DFT results

Q: What does BLYP give for Ba2SrAlO [P4/mmm]?
A: The theoretical band gap is 0.00 eV.

Task: estimate the PET-MAD-S 1.6+D3(BJ) (machine-learned potential) result for ZrTeFI [Pm].
Answer: energy relative to the R3m order with 40% unlike pairs 20.94 meV/atom

Q: What does LDA give for C6H2I4 [P2_1/c]?
A: The theoretical smallest direct gap is 2.444 eV.

Task: estimate the MN15-L result for Pd3TeSSe4 [P3m1].
Answer: reflectance at 589 nm 68.49 %, refractive index at 589 nm 3.045, extinction coefficient at 589 nm 4.722, refractive index at 193 nm 1.452 and extinction coefficient at 193 nm 0.897

Q: What does MACE-MPA-0 (machine-learned potential) give for Ti2Ag [I4/mmm]?
A: The energy of formation is -0.07 eV/atom.
Experiment gives it a formation enthalpy of -6.901 kJ/mol (powder, direct synthesis calorimetry).

Q: What does HSEsol+SOC give for TiNiGe4 [F222]?
A: The theoretical band gap is 0.00 eV.

Q: What does LC-ωPBE give for Li6Pb4TaNbN8 [C2]?
A: The onset of strong absorption (10 per μm) is 7.388 eV, the reflectance at 589 nm is 14.47 %, the refractive index at 589 nm is 2.228, the extinction coefficient at 589 nm is 0.000, the refractive index at 193 nm is 2.738 and the extinction coefficient at 193 nm is 0.000.

Q: What does PET-OMat-S (machine-learned potential) give for Sn3Ni2 [P-3m1] (remark: without LO-TO splitting)?
A: The top optical phonon is 168 cm-1.